DFT results

With GGA-PBEsol, we obtain for cubic ZnCd3Se4 (space group P-43m, no. 215) a mass per unit volume of 5.593 g cm⁻³, a mean distance to the closest neighbouring atom of 2.525 angstrom, a cell length a of 5.975 angstrom and a mean distance d_avg of the 4 nearest atoms from the Se site of 2.589 angstrom.
Calculations on A15 Ta with GGA-PBE yield a mass per unit volume of 16.05 g cm⁻³, a mean distance to the closest neighbouring atom of 2.734 angstrom, a cell length a of 5.311 angstrom and a shortest Ta nearest-neighbor distance of 2.656 angstrom. Measurements on it find a = 5.281 Å (A15 (beta-W type), 85 K, powder X-ray diffraction). Measurements on Ta (Im-3m) find a density of 16.6 g/cm³ (bulk).
With GGA-PBEsol, we obtain for cubic TaNb3 (space group Fm-3m, no. 225) (biaxial ε∥ = -2%, (001) plane) a mass per unit volume of 11.09 g cm⁻³, a mean distance to the closest neighbouring atom of 2.818 angstrom, a d_min(Nb–first shell) of 2.818 angstrom, a maximum first-shell bond length around niobium of 2.818 angstrom and an out-of-plane strain ε⊥ for the (001) orientation of 2.225 %.
With r²SCAN, we obtain for trigonal SiGe (space group P3m1, no. 156) a mass per unit volume of 3.927 g cm⁻³, a mean distance to the closest neighbouring atom of 2.398 angstrom, a cell length a of 3.914 angstrom, a c-axis length of 60.99 angstrom and a mean distance d_avg of the 4 nearest atoms from the Ge site of 2.400 angstrom.
Calculations on monoclinic PtPdNi2Ge4 (space group Pm, no. 6) with GGA-PBEsol yield a mass per unit volume of 10.04 g cm⁻³, a mean distance to the closest neighbouring atom of 2.412 angstrom, a cell length a of 5.538 angstrom, a unit-cell parameter b of 3.555 angstrom, a c-axis length of 5.958 angstrom and a conventional unit cell angle β of 90.03 deg.
With r²SCAN, we obtain for cubic Rb2SbNbO6 (space group Fm-3m, no. 225) a mass per unit volume of 6.120 g cm⁻³, a mean distance to the closest neighbouring atom of 2.179 angstrom, a cell length a of 8.055 angstrom and a mean distance d_avg of the 6 nearest atoms from the Sb site of 2.017 angstrom.
Calculations on B11 TiAu with r²SCAN yield a mass per unit volume of 12.05 g cm⁻³, a mean distance to the closest neighbouring atom of 2.721 angstrom, a cell length a of 3.327 angstrom, a c-axis length of 6.094 angstrom and a mean distance d_avg of the 12 nearest atoms from the Au site of 2.937 angstrom. Experiment gives it a = 3.335, c = 6.028 Å.
Calculations on tetragonal Sr3MgO4 (space group P4/mmm, no. 123) with GGA-PBEsol yield a mass per unit volume of 4.750 g cm⁻³, a mean distance to the closest neighbouring atom of 2.302 angstrom, a cell length a of 3.537 angstrom, a c-axis length of 9.814 angstrom and a mean distance d_avg of the 6 nearest atoms from the Sr site of 2.518 angstrom.
Calculations on Re2SeMoO12 (space group P4mm) with GGA-PBEsol yield a mass per unit volume of 5.392 g cm⁻³, a mean distance to the closest neighbouring atom of 1.789 angstrom, a cell length a of 5.332 angstrom, a c-axis length of 8.007 angstrom and a mean distance d_avg of the 6 nearest atoms from the Se site of 2.023 angstrom.
With r²SCAN, we obtain for trigonal GeSiO4 (space group P312, no. 149) a mass per unit volume of 2.756 g cm⁻³ and a mean distance to the closest neighbouring atom of 1.640 angstrom.
With LDA, we obtain for ZrSi5C6 (space group P3m1) a mass per unit volume of 3.788 g cm⁻³, a mean distance to the closest neighbouring atom of 1.902 angstrom, a cell length a of 3.135 angstrom, a c-axis length of 15.64 angstrom and a mean distance d_avg of the 4 nearest atoms from the Zr site of 2.106 angstrom.
Calculations on cubic TaAs (space group Fm-3m, no. 225) with GGA-PBE yield a mass per unit volume of 11.61 g cm⁻³, a mean distance to the closest neighbouring atom of 2.635 angstrom, a cell length a of 5.270 angstrom and a shortest Ta nearest-neighbor distance of 2.635 angstrom.